How well do first-principles methods describe Ni(NH3)2C2O4 (C2/c)?

### Volume
| source | value | notes |
|---|---|---|
| r²SCAN+rVV10 | 9.81 Å³/atom | calculated |
| r²SCAN+U+rVV10 | 9.87 Å³/atom | calculated |
| experiment | 10.17 Å³/atom | 293 K, diffraction |